DFT results

cubic BAs [F-43m], (110) surface, 6.8 Å film / LDA / computed minimum direct energy gap 1.532 eV; vs measured: bulk BAs (F-43m): smallest direct gap 4.12 eV (298 K, ellipsometry)
Cd2ZnSe3 [P3m1], (11-20) surface, 6.3 Å film / HISS / computed minimum direct energy gap 2.831 eV; vs measured: bulk Cd2ZnSe3 (alloy, P63mc): band gap 1.99 eV (295 K, photoluminescence)
Hg2Zn3Se5 [Imm2] / HSE06 / computed minimum direct energy gap 1.096 eV
rhombohedral PtSe2 [R-3m, no. 166] / r2SCAN / computed minimum direct energy gap 0.754 eV